Q: What does GGA-PBEsol give for tetragonal Al2Zr3Sc (space group P-4m2, no. 115)?
A: The density of states within about 0.2 eV of the Fermi level is 0.839 states/eV per atom, the Drude plasma energy (mean over directions) is 2.932 eV, the Drude plasma energy (in the basal plane) is 3.093 eV, the Drude plasma energy (along c) is 2.581 eV, the resistivity times mean free path, ρλ (mean over directions) is 18.14 10⁻¹⁶ Ω m² and the resistivity times mean free path, ρλ (in the basal plane) is 15.98 10⁻¹⁶ Ω m².

Task: estimate the r²SCAN result for monoclinic GaAl3SiO8 (space group Cm, no. 8).
Answer: highest zone-centre vibration of the computed cell 940.1 cm⁻¹ and energy of mixing from Al4SiO8 and Ga4SiO8 in the C2/m structure 9.206 meV/atom

Task: estimate the rVV10 result for LaSc2Ga2 (space group I4/mmm).
Answer: density of states within about 0.2 eV of the Fermi level 0.916 states/eV per atom

Task: estimate the GGA-PBEsol result for cubic GaMgIr2 (space group Fm-3m, no. 225).
Answer: volume 14.0 Å³ per atom

Q: What does SevenNet-0 (machine-learned potential) give for rhombohedral HfSc2MgO6 (space group R3, no. 146)?
A: The lowest optical phonon at the zone centre (negative if imaginary) is 159.4 cm⁻¹.

Q: What does LDA give for tetragonal Re3Ti5 (space group P4/mmm, no. 123)?
A: The volume is 14.9 Å³ per atom.

Task: estimate the vdW-DF3-opt2 result for rhombohedral magnesium thioaluminate (MgAl2S4) (space group R-3m, no. 166) (remark: without LO-TO splitting).
Answer: top optical phonon 575 cm⁻¹

Task: estimate the r²SCAN result for rhombohedral GaZr2N (space group R-3m, no. 166).
Answer: resistivity times mean free path, ρλ (in the basal plane) 16.71 10⁻¹⁶ Ω m² and resistivity times mean free path, ρλ (along c) 16.20 10⁻¹⁶ Ω m²

Task: estimate the TPSS result for orthorhombic AuRb4Br3 (space group Cmmm, no. 65).
Answer: computed smallest direct gap 3.648 eV

Q: What does GGA-PBEsol give for Hf4Si3Ge (space group Pmm2)?
A: The energy of formation is -0.48 eV per atom.

Task: estimate the vdW-DF3-opt2 result for wolframite-type magnesium molybdate (space group P2/c, no. 13).
Answer: volume 11.0 Å³ per atom
As measured, MgMoO4 (C2/m) has a volume of 13.23 Å³/atom (293 K, diffraction).

Task: estimate the LDA result for scheelite SrWO4 (space group I41/a).
Answer: energy of formation -2.98 eV per atom
Measurements on it find a formation enthalpy of -2.879 eV/atom (298 K).